1. CsAsSe2 [P21/c]: DFT-r2SCAN computed least direct gap 1.86 eV
2. Bi2GeTe4 [R-3m]: DFT-HSE06 computed least direct gap 1.03 eV [measured: band gap = 0.2 eV (0 K)]
3. cubic sodium tetraselenophosphate [I-43m]: DFT-HSE06 computed least direct gap 2.09 eV, computed band gap with spin-orbit coupling 2.02 eV
4. CsScSe2O6 [Pnma]: DFT-HSE06 computed least direct gap 5.88 eV [measured: optical gap = 5.2 eV (298 K, UV-vis diffuse reflectance)]